DFT results

Pd2SmGe (space group Pnma) / r²SCAN / hyperbolic bandwidth: 0.00 eV / chroma C*: 9 / CIELAB lightness: 78 / a*: -2 / b* (yellowness/blueness): 8 / smallest principal value of ħω_p: 1.75 eV
GaYBa2Te5 (space group Cmc21) / r²SCAN / calculated density: 5.44 g/cm3 / decomposition energy (negative if stable): 7 meV/atom / atomization energy per atom: 4.04 eV atom⁻¹
Co2VAl (space group Fm-3m) / r²SCAN / max. atomic moment: 1.12 μB / volume magnetization μ0M: 0.50 T / magnitude of the spin polarisation of the Fermi-level density of states: 100 % / FM stabilisation energy against the most favourable competing order: 98 meV per magnetic atom [experiment: ordered moment 0.92 μB (for Co), saturation moment per atom 0.412 μB (L2_1/B2, partial B2 disorder)]
SnTi3C2 MAX phase (space group P63/mmc) / the Boltzmann equation for a metal (on r²SCAN's electron-phonon coupling, with PBEsol's spin-orbit correction) / r2SCAN electron mean free path at room temperature, including any spin-orbit correction: 11.3 nm / phonon-limited electrical resistivity at room temperature (r2SCAN, including any spin-orbit correction): 15.81 μΩ-cm / 300 K resistivity of 8-nm-wide square nanowires from r2SCAN, corrected for spin-orbit interaction where applicable: 28.9 μΩ-cm / Drude relaxation time at room temperature (r2SCAN, with any spin-orbit correction): 19.7 fs / ρ_max/ρ_min over crystal directions: 1.63 / phonon-limited electrical resistivity at room temperature in the lowest-resistivity direction: 13.77 μΩ-cm
MnY2S4 (space group Cmc21) / r²SCAN / MFP below which phonons contribute 50% of κ_lat at room temperature (r²SCAN, BTE): 18.5 nm / four-phonon contribution to the total scattering rate of heat-carrying phonons at room temperature (BTE, r2SCAN): 8.4 %
Zr3MgC2 (space group P63/mmc), (0001)-oriented surface / r²SCAN / surface formation energy: 1.2 J m-2
Ba4Zn3Ga5 (space group P-6m2) / r²SCAN / decomposition energy (negative if stable): 31 meV/atom / density of states at the Fermi level: 0.56 per eV per atom
SnMg2GeN4 (space group Pc), temperature: 300, grain: 20 / HSE / c-axis lattice thermal conductivity at room temperature from the Boltzmann transport equation with HSE06: 48.15 W m⁻¹ K⁻¹
VScTe2O8 (space group P21/c) / r²SCAN+rVV10 / calculated band gap: 3.0 eV
Bi4CdSe7 (space group P21/m) / r²SCAN+rVV10 / V/N: 28 A^3/atom
In2BaGe2 (space group P-3m1), (20-21)-oriented surface / r²SCAN+rVV10 / surface formation energy: 0.7 J m-2
BeSiSbP (space group Cc), (1 1 -1)-oriented surface / r²SCAN (remark: may be polar) / surface formation energy: 1.0 J m-2